Crystal, Space group, Case, Theory, Remark, Result, lab value
GaAl3N3Sb, Cm, -, HSE, -, volume 15.4 Å³/atom, -
AlB3As2P2, Fmm2, -, LDA, -, volume 14.2 Å³/atom, -
Zr2AgAuZn2, P-6m2, at 2.5 GPa, HISS, -, volume 17.5 Å³/atom, -
TlAu2Sb, R-3m, -, GGA-PBEsol, without LO-TO splitting, top optical phonon 115 cm-1, -
AlSc2In, Cmcm, -, r2SCAN+rVV10+SOC, -, density of states within about 0.2 eV of the Fermi level 0.499 states/eV per atom, -
PtPbF6, R-3, on the lattice of NiPbF6, PET-OMat-S (machine-learned potential), without LO-TO splitting, top optical phonon 583 cm-1, -
NiO2, P6_3mc, -0.75% biaxial strain in the (0001) plane, r2SCAN+D3(BJ), -, lowest optical phonon at the zone centre (negative if imaginary) 34.78 cm⁻¹, -
NaMg3ZnPAs2, Pmm2, -, GGA-PBEsol, -, mean electron mass 0.39 m_e, -
CdSnO3, P21/m, "-2.25% uniaxial strain along [010], other dimensions held", r²SCAN, -, "energy relative to the unstrained cell 5.255 meV/atom; uniaxial stress, positive in tension -5.094 GPa", -
ScInAl2N4, P-4m2, at 5 GPa, HSE, -, computed smallest direct gap 3.356 eV, -
Sn4GeSi3, Cm, -, SG4, -, energy of formation 0.11 eV/atom, -
Cs2AgRhH6, P-3m1, -, OFR2, -, hole mass (harmonic mean over directions) 1.757 m_e, -
PtAs2, C2/c, -, r²SCAN, -, mean distance from the Pt site to its 4 nearest neighbours 2.430 Å, -
marcasite FeTe2, -, -, r²SCAN, -, lattice constant a 5.243 Å; lattice constant b 6.241 Å; lattice constant c 3.877 Å; density 8.142 g/cm³; mean distance to the nearest neighbour 2.552 Å; shortest distance from Te to its first shell of neighbours 2.552 Å, "a = 5.29, b = 6.27, c = 3.86 Å (on the paper's own axes), density 8.094 g/cm³ (300 K)"
KAlSeTe, I2_12_12_1, +3.6% uniaxial strain along [010], r²SCAN, -, lattice constant a 7.297 Å; lattice constant b 7.902 Å; lattice constant c 9.140 Å; density 3.436 g/cm³; mean distance to the nearest neighbour 2.719 Å; shortest distance from Te to its first shell of neighbours 2.639 Å, -
Hf3TiN4, I4/mmm, -, GGA-PBEsol, -, energy of formation -1.87 eV/atom, -